DFT results

Within PET-OMAD-S (machine-learned potential), paraelectric strontium bismuth tantalum oxide in I4/mmm, #139 (-3% biaxial strain in the (001) plane) is found to have a volume of 12.9 Å³ per atom. Measurements on unstrained SrBi2Ta2O9 (I4/mmm) find a volume of 13.85 Å³/atom (diffraction).
intermetallic Be2LiZnAl2 in Pm, #6 was studied in DFT (PBE), where its volume equals 14.8 Å³ per atom.
Within PET-MAD-S 1.6 (machine-learned potential), ordered ZnS0.8Te0.2 in R3m, #160 is found to have a formation energy of -0.89 eV per atom.
Fe6PdPt in P4/mmm was studied in PET-OMat-S (machine-learned potential), where its bulk modulus equals 124 GPa.
Within r2SCAN meta-GGA, the iridium germanide Ir3Ge7 in Im-3m, #229 is found to have a lattice constant a of 8.708 Å, a density of 10.91 g/cm³, a mean distance to the nearest neighbour of 2.538 Å, a shortest distance from Ge to its first shell of neighbours of 2.494 Å and a longest distance from Ge to its first shell of neighbours of 2.587 Å. In the lab, it shows a = 8.735 Å (D8f).
wurtzite aluminium nitride (+3% uniaxial strain along [11-20], other dimensions held) was studied in PET-MAD-S 1.6 (machine-learned potential), where its energy relative to the unstrained cell equals 10.73 meV/atom and its uniaxial stress, positive in tension equals 10.62 GPa.
Within HSE06@PBE, Ga3Al3As2Sb4 in Cm, #8 is found to have a calculated smallest direct gap of 1.002 eV.
Within r2SCAN meta-GGA, ordered Cs0.5K0.5 in Pm-3m, #221 (-2% biaxial strain in the (001) plane) is found to have a volume of 98.1 Å³ per atom.
Within MACE-MPA-0 (machine-learned potential), VCoNiSi6 in I4mm is found to have a formation energy of -0.30 eV per atom.
the scandium gallium aluminum oxide Sc2GaAlO6 in Cm, #8 (+1.5% uniaxial strain along [100]) was studied in DFT (PBEsol), where its volume equals 11.0 Å³ per atom.
cubic tungstia was studied in DFT (PBE), where its shear modulus (Hill average) equals 129.6 GPa, its Young's modulus (Hill average) equals 328.2 GPa, its energy relative to the P6/mmm structure equals -1.92 meV/atom, its Poisson's ratio (Hill average) equals 0.267 and its longitudinal speed of sound in a polycrystal equals 7.644 km/s.
Within DFT-LDA, europium(II) titanate in I4/mcm, #140 (-1.2% biaxial strain in the (001) plane) is found to have a volume of 11.0 Å³ per atom. Measurements on unstrained EuTiO3 (Pm-3m) find a volume of 11.91 Å³/atom (diffraction).
Within DFT (PBEsol), the titanium chromium niobium oxide TiCr2NbO8 in Cmmm, #65 (remark: without LO-TO splitting) is found to have a highest zone-center phonon frequency of 781 cm⁻¹.
Sn2OF2 in C2/m, #12 (+1% biaxial strain in the (001) plane, other dimensions held) was studied in rev-vdW-DF2, where its mean electron effective mass equals 0.63 electron masses.
Within LDA (VWN), Co2Ni2SiGe in P3m1 is found to have a net magnetic moment of 0.00 μB per atom.
iron diindium tetrasulfide in Fd-3m, #227 (no spin) was studied in DFT (PBEsol), where its density of states within about 0.4 eV of the Fermi level equals 0.895 states/eV per atom and its energy relative to the ferromagnetic start equals 787.9 meV per Fe atom.
Within DFT (PBEsol), Al5PAs4 in R3m (-0.5% biaxial strain in the (0001) plane) is found to have a volume of 22.2 Å³ per atom.
Within r2SCAN meta-GGA, half-Heusler ErNiSb is found to have a mean Fermi velocity of 1.209 10⁵ m/s and a largest spin moment on one atom of 2.946 μB.
the magnesium copper oxide MgCuO2 in Pm, #6 was studied in SevenNet-0 (machine-learned potential) (remark: without LO-TO splitting), where its highest zone-center phonon frequency equals 540 cm⁻¹.
Within r2SCAN meta-GGA, ordered GaP0.25As0.75 in P-4m2, #115 is found to have a volume of 22.3 Å³ per atom.
rutile-type calcium dibromide (+2% uniaxial strain along [110], other dimensions held) was studied in DFT (PBE), where its hole mass (harmonic mean over directions) equals 1.832 m_e, its energy relative to the unstrained cell equals 1.886 meV/atom and its uniaxial stress, positive in tension equals 0.945 GPa.
Sc3Y2AlN6 in Cm was studied in revTPSS (remark: doubtful: it includes the strain energy of another functional's geometry), where its formation energy equals -1.69 eV per atom.
Within WC, AlGa2N3 in Cmc21 (+3.6% uniaxial strain along [010]) is found to have a calculated smallest direct gap of 2.407 eV. Experimentally, AlGa2N3 (alloy, P63mc) has a band gap of 4.09 eV (film, photoluminescence peak).
M'-type yttrium orthotantalate (+3% biaxial strain in the (100) plane) was studied in DFT (PBE), where its hole mass (harmonic mean over directions) equals 2.094 m_e.